r2SCAN gives Zn8S5Te3 (space group P3m1) a cell length a of 4.007 angstrom, a cell length c of 26.26 angstrom, a theoretical density of 4.850 g cm⁻³ and a mean nearest-neighbor separation of 2.411 angstrom.

r2SCAN gives tetragonal AlHO3Sr2 (space group I4mm) (+3% biaxial strain parallel to (110)) a cell length a of 3.796 angstrom, a cell length c of 13.22 angstrom, a theoretical density of 4.381 g cm⁻³, a mean nearest-neighbor separation of 2.162 angstrom, a min. Sr–1NN distance of 2.537 angstrom and a maximum distance from Sr to its first-shell neighbors of 2.780 angstrom.

r2SCAN predicts that CuAu-type GaInP2 (uniaxial strain ∥ [001]: +1%) has a cell length a of 3.988 angstrom, a cell length c of 5.770 angstrom, a theoretical density of 4.460 g cm⁻³, a mean nearest-neighbor separation of 2.427 angstrom, a min. Ga–1NN distance of 2.392 angstrom and a maximum distance from Ga to its first-shell neighbors of 2.392 angstrom.

r2SCAN+D3(BJ) gives monoclinic AgGaP2S6 (space group C2) a cell length a of 6.036 angstrom, a unit-cell edge length b of 10.46 angstrom, a cell length c of 6.759 angstrom, a theoretical density of 3.511 g cm⁻³, a mean nearest-neighbor separation of 2.148 angstrom and a β angle of the conventional unit cell of 106.8 °.

rev-vdW-DF2 gives Ge2SeTe (space group R3m) (+2% biaxial strain in the (0001) plane) a cell length a of 4.065 angstrom, a cell length c of 22.90 angstrom, a theoretical density of 5.349 g cm⁻³, a mean nearest-neighbor separation of 2.741 angstrom, a min. Te–1NN distance of 2.816 angstrom and a maximum distance from Te to its first-shell neighbors of 2.816 angstrom.

r2SCAN+D3(BJ) gives monoclinic HfS2Te2Zr (space group Cm) a cell length a of 14.04 angstrom, a unit-cell edge length b of 3.825 angstrom, a cell length c of 6.574 angstrom, a theoretical density of 6.012 g cm⁻³, a mean nearest-neighbor separation of 2.651 angstrom and a β angle of the conventional unit cell of 112.8 °.

HSE06 predicts that LiCo2GaO4 (space group I-42m) has a cell length a of 4.504 angstrom, a cell length c of 8.977 angstrom, a theoretical density of 4.715 g cm⁻³ and a mean nearest-neighbor separation of 1.902 angstrom.

PBEsol gives cubic BiInNb6 (space group Pm-3) a cell length a of 5.289 angstrom, a theoretical density of 9.890 g cm⁻³ and a mean nearest-neighbor separation of 2.711 angstrom.

r2SCAN gives rhombohedral Ge4Ni2Pd (space group R-3m) (+3% biaxial strain parallel to (0001)) a cell length a of 3.924 angstrom, a cell length c of 24.95 angstrom, a theoretical density of 7.703 g cm⁻³, a mean nearest-neighbor separation of 2.464 angstrom, a min. Ge–1NN distance of 2.408 angstrom and a maximum distance from Ge to its first-shell neighbors of 2.996 angstrom.

r2SCAN predicts that trigonal F6LiTlZr (space group P312) has a cell length a of 5.414 angstrom, a cell length c of 6.047 angstrom, a theoretical density of 4.506 g cm⁻³, a mean nearest-neighbor separation of 2.108 angstrom, a min. F–1NN distance of 2.017 angstrom and a maximum distance from F to its first-shell neighbors of 2.042 angstrom.

r2SCAN predicts that monoclinic Hg2Se3TeZn2 (space group Cm) (+2.4% biaxial strain parallel to (001)) has a cell length a of 14.51 angstrom, a unit-cell edge length b of 4.367 angstrom, a cell length c of 7.209 angstrom, a theoretical density of 6.664 g cm⁻³, a mean nearest-neighbor separation of 2.545 angstrom and a min. Se–1NN distance of 2.451 angstrom.

r2SCAN+rVV10 predicts that tetragonal tungsten oxytetrachloride (space group I4) (-1% biaxial strain parallel to (001)) has a cell length a of 8.344 angstrom, a cell length c of 3.910 angstrom, a theoretical density of 4.168 g cm⁻³, a mean nearest-neighbor separation of 2.104 angstrom, a min. Cl–1NN distance of 2.291 angstrom and a maximum distance from Cl to its first-shell neighbors of 2.291 angstrom. As measured, unstrained WOCl4 (I4) has a = 8.48, c = 3.995 Å (crystal structure determination). As measured, unstrained WOCl4 (tetragonal, I4) has a density of 3.971 g/cm³ (X-ray density).